* TlGaF6 [#148], Vac_F⁰, 32-atom host supercell: DFT-PBEsol net spin magnetisation per cell 0.926 Bohr magnetons, maximum site-projected spin moment 0.231 Bohr magnetons
* Mn2CoIrNi5 [#8]: MACE-MPA-0 (machine-learned potential) B0 178 GPa
* EuGa2Al2 [I4/mmm], (100) surface, 8.4 Å film: DFT-HSE06 electron spin polarization in an energy window around EF -7.29 %, maximum site-projected spin moment 7.043 Bohr magnetons
* FeMn2S4 [#8], Vac_S⁰ (site 3 of 3), 28-atom host supercell: DFT-PBEsol N(E) within ~0.4 eV of EF 0.748 states/eV per atom, electron spin polarization in an energy window around EF 8.81 %, net spin magnetisation per cell 4.168 Bohr magnetons, maximum site-projected spin moment 3.797 Bohr magnetons
* (100)-oriented SrRhCoSi2 surface [#119], film 4.0 angstroms in thickness: HISS N(E) within ~0.2 eV of EF 0.467 states/eV per atom
* (100)-oriented BaPd2InAl surface [#129], film 4.6 angstroms in thickness: mBEEF (remark: doubtful: it includes the strain energy of another functional's geometry) surface energy γ 0.7 J/m²
* BaSiN2 [#122]: DFT-PBEsol V/N 14 A^3/atom; vs experiment: BaSiN2 (Cmce): volume = 15.09 Å³/atom (150 K, diffraction)
* Ba2ZrPdO6 [Fm-3m], Ta substituting for Zr, 1 in 4: WC (remark: doubtful) net spin magnetisation per cell 0.107 Bohr magnetons, maximum site-projected spin moment 0.023 Bohr magnetons